ZnHgTi$_{2}$O$_{6}$ [R3] was studied in HSE06, where its volume equals 11 Å³ per atom.
Within PBEsol, FePb$_{3}$SeTe$_{3}$ [R3m] (remark: not the ground state) is found to have a volume of 29 Å³ per atom.
When unstrained ZnAs (Pbca) is measured, the volume is 19.49 Å³/atom (300 K, diffraction). CdSb-type ZnAs (-1.6% axial strain in the [010] direction) was studied in PET-MAD-S 1.6 (machine-learned potential), where its volume equals 19 Å³ per atom.
Zn$_{3}$Cd$_{2}$HgTe$_{6}$ [P3m1] was studied in PET-MAD-S 1.6 (machine-learned potential), where its volume equals 32 Å³ per atom.
Within r2SCAN+rVV10, TiSeTe [P$\bar{3}$m1] is found to have a volume of 24 Å³ per atom.
TlPbTeBr [R3m] was studied in PET-OMAD-S (machine-learned potential), where its volume equals 35 Å³ per atom.
PbGe$_{3}$ [R3m] was studied in LDA, where its volume equals 26 Å³ per atom.
Within GAM, La2PdSn [P4/mmm] is found to have a volume of 28 Å³ per atom.
Within WC, TiRh$_{2}$Ge [I4/mmm] is found to have a volume of 14 Å³ per atom.
Experimentally, SiC (R3m) at ambient pressure has a volume of 10.34 Å³/atom (diffraction). Within BEEF-vdW, SiC [P-6m2] (at 2 GPa) is found to have a volume of 14 Å³ per atom.
Within PBEsol, V$_{2}$Ru$_{2}$Co$_{3}$Pt [Fmmm] is found to have a volume of 12 Å³ per atom.
Within r²SCAN, K2BiOF5 [I4mm] is found to have a volume of 18 Å³ per atom.
Measurements on unstrained ZrSiO4 (I41/a) find a volume of 9.81 Å³/atom (diffraction). Within PET-OMAD-S+D3(BJ) (machine-learned potential), reidite (ZrSiO4) [I41/a] (+1.6% biaxial strain in the (001) plane) is found to have a volume of 10 Å³ per atom.
Within r²SCAN, AgScSe$_{2}$ [R$\bar{3}$m] is found to have a volume of 26 Å³ per atom.
Within PET-OMAD-S (machine-learned potential), zinc-blende SnC is found to have a volume of 16 Å³ per atom.
Within GFN1-xTB (tight binding), Sn2GeSi [P-4m2] is found to have a volume of 28 Å³ per atom.
Within r2SCAN+rVV10, Au$_{2}$RuBr$_{6}$ [R$\bar{3}$] is found to have a volume of 26 Å³ per atom.
Within Stillinger-Weber (force field), ZnHgSeTe [P3m1] is found to have a volume of 28 Å³ per atom.
As measured, Bi2Se2Te (R-3m) at ambient pressure has a volume of 29.43 Å³/atom (diffraction). Within GFN1-xTB (tight binding), skippenite (Bi2Se2Te) [R-3m] (at 1.5 GPa) is found to have a volume of 26 Å³ per atom.
chalcopyrite ZnSiAs$_{2}$ [I$\bar{4}$2d] (external pressure of 2 GPa) was studied in vdW-DF3-opt2, where its volume equals 21 Å³ per atom.
Within PET-OMAD-S (machine-learned potential), PbLaAuSeTe2 [Cmcm] is found to have a volume of 28 Å³ per atom.
Within PBEsol, Mg3CdS4 [P-43m] (-1.5% uniaxial strain along [001]) is found to have a volume of 23 Å³ per atom.
TaNi$_{6}$In [P4/mmm] was studied in rev-vdW-DF2, where its volume equals 12 Å³ per atom.
Within r²SCAN, Zr$_{2}$WGe$_{2}$Si$_{4}$ [C222] is found to have a volume of 16 Å³ per atom.
In$_{2}$AgZn [Pm] was studied in r²SCAN, where its volume equals 21 Å³ per atom.
Be$_{2}$Pb$_{3}$S$_{3}$Se$_{2}$ [R$\bar{3}$m] was studied in PBEsol, where its volume equals 21 Å³ per atom.
Within HSE06, TaPd3Si2 [P4/mmm] is found to have a volume of 15 Å³ per atom.
Within r²SCAN, BeMg$_{2}$Zn$_{2}$Te$_{5}$ [R3m] is found to have a volume of 29 Å³ per atom.
Within r²SCAN, CsNa$_{2}$LaI$_{6}$ [R3] is found to have a volume of 46 Å³ per atom.
BaNiZnF6 [P312] was studied in WC, where its volume equals 15 Å³ per atom.
Measurements on unstrained C (Fd-3m) find a volume of 5.67 Å³/atom (diffraction). C [Fd-3m] (+1.2% biaxial strain in the (110) plane) was studied in AIREBO (force field), where its volume equals 6 Å³ per atom.
Within HSE06, TaVPt$_{2}$Al$_{2}$ [P$\bar{4}$m2] is found to have a volume of 17 Å³ per atom.